Calculated properties

We ran DFT-PBE on SiGe (P6$_{3}$/mmc, hexagonal) and found that its density of states within about 0.2 eV of the Fermi level is 0.368 states/eV per atom, its mean Fermi velocity is 11.32 10⁵ m/s, its shear modulus (Hill average) is 25.52 GPa, its Young's modulus (Hill average) is 68.39 GPa, its energy relative to the Pm structure is 316.9 meV/atom and its Poisson's ratio (Hill average) is 0.340. We ran DFT-PBE on TaK$_{2}$Cl$_{6}$ (Fm$\bar{3}$m, cubic) and found that its density of states within about 0.2 eV of the Fermi level is 0.801 states/eV per atom. When AlCu$_{2}$Ru (Fm$\bar{3}$m, cubic) is calculated with DFT (LDA), the density of states within about 0.2 eV of the Fermi level is 0.575 states/eV per atom and the mean Fermi velocity is 3.904 10⁵ m/s. We ran rev-vdW-DF2 on CoTe2 (P63/mmc) (remark: doubtful) and found that its energy relative to the Pnnm structure is 127.0 meV/atom. When IrRu$_{5}$MoW (Amm2, orthorhombic) (+2.4% [100]/[001] shear strain) is calculated with MS2, the density of states within about 0.2 eV of the Fermi level is 0.787 states/eV per atom, the energy relative to the unstrained cell is 4.986 meV/atom and the shear stress is 4.774 GPa. We ran Tersoff (force field) on ZnO (+1.5% axial strain in the [11$\bar{2}$0] direction) (remark: without LO-TO splitting) and found that its highest zone-center phonon is 689 cm-1. Experimentally, ZnO (P63mc) has a highest zone-centre phonon of 552 cm⁻¹ (the silent B1 mode, at 10 K, by inelastic neutron scattering, on a single crystal). When B27 TiSi (+3% axial strain in the [001] direction) is calculated with DFT (r2SCAN), the density of states within about 0.2 eV of the Fermi level is 0.306 states/eV per atom, the energy relative to the unstrained cell is 11.49 meV/atom and the uniaxial stress, positive in tension is 7.999 GPa. We ran DFT (LDA) on NbHf$_{2}$IrO$_{8}$ (Cmm2, orthorhombic) and found that its longest distance from Hf to its first shell of neighbours is 2.134 Å. When MgZn3O4 (R3m) is calculated with MACE-MPA-0 (machine-learned potential), the volume is 12.4 Å³/atom. We ran DFT-PBEsol on Zr$_{3}$Hf$_{2}$O$_{10}$ (R$\bar{3}$m, rhombohedral) (P = 6 GPa) and found that its change in volume is -2.166 %. We ran DFT-PBE on In$_{2}$Zn$_{2}$Fe$_{2}$Tb$_{5}$ (Pbam, orthorhombic) and found that its lattice constant a is 7.641 Å, its lattice constant b is 17.79 Å and its lattice constant c is 3.658 Å. When W4S5Se3 (Cm) (Cm order with 25% unlike pairs) is calculated with DFT (LDA) (remark: doubtful: it includes the strain energy of another functional's geometry), the energy relative to the Cm order with 50% unlike pairs is 4.754 meV/atom. When Ga3AlN4 (R-3m) is calculated with DFT (r2SCAN), the shear modulus (Hill average) is 174.4 GPa, the Young's modulus (Hill average) is 425.4 GPa, the elastic constant C11 is 542.5 GPa, the elastic constant C12 is 132.9 GPa and the elastic constant C13 is 81.92 GPa. When Hg$_{7}$S$_{6}$Se (Imm2, orthorhombic) is calculated with PET-OMat-S (machine-learned potential), the shear modulus (Hill average) is 16.67 GPa, the Young's modulus (Hill average) is 44.75 GPa, the Poisson's ratio (Hill average) is 0.342, the longitudinal speed of sound in a polycrystal is 3.103 km/s, the transverse speed of sound in a polycrystal is 1.519 km/s and the elastic Debye temperature is 168.3 K. When Pt3Ni3Ge2Si (Pm) is calculated with DFT-PBE, the density of states within about 0.2 eV of the Fermi level is 0.259 states/eV per atom. We ran DFT-PBEsol on PrFe2Ge2 (I4/mmm, tetragonal) (remark: doubtful) and found that its magnetic moment is 0.31 μB/atom. When it is measured, the saturation moment per atom is 0.6 μB (in a saturating field, along c, 2 K, SQUID magnetisation at 55 kOe). When MnPdCoPt5 (Pmm2) (on the lattice of MnPdCoNi5) is calculated with DFT-PBE, the magnetic moment is 0.47 μB/atom. We ran GFN1-xTB (tight binding) on a 2D form of MoWS$_{4}$ (isotropic in-plane strain of +1%) and found that its lowest optical phonon at the zone centre (negative if imaginary) is 113.5 cm⁻¹. We ran mBJ on spinel In$_{2}$MgS$_{4}$ and found that its electron effective mass is 0.47 m_e. We ran PET-OMAD-S+D3(BJ) (machine-learned potential) on Mg3PAs (Cmme) (+1.2% uniaxial strain along [001]) and found that its energy relative to the unstrained cell is 0.895 meV/atom and its uniaxial stress, positive in tension is 1.110 GPa. We ran DFT (r2SCAN) on monoclinic NaOH (P2$_{1}$/m, monoclinic) (biaxially strained by +2% in the (001) plane, cell otherwise fixed) and found that its electron effective mass is 0.51 m_e. When Cu2NiSn (Pmmn) (+3% biaxial strain in the (001) plane) is calculated with DFT-PBEsol, the longest distance from Ni to its first shell of neighbours is 2.720 Å and the strain normal to the (001) plane is -3.279 %. We ran DFT-PBE on AlInTe$_{3}$ (P6$_{3}$/mmc, hexagonal) and found that its calculated band gap is 0.00 eV. We ran MACE-MPA-0+D3(BJ) (machine-learned potential) on In$_{2}$Ge$_{4}$O$_{11}$ (P$\bar{1}$, triclinic) (remark: without LO-TO splitting) and found that its highest zone-center phonon is 918 cm-1.